formula  symmetry  method  mean atomic volume [Å³/atom]  lab value
Rb4Y3HfS8  R-3m  r2SCAN+rVV10  26  -
MgGa₃  Pmm2, #25  r2SCAN  18  -
BaNi₃P₃  Pm3̄n, #223  r2SCAN  17  -
C₇H₉N₂O₄P  P1̄, #2  r2SCAN+rVV10  9  volume = 10.05 Å³/atom (298 K, diffraction)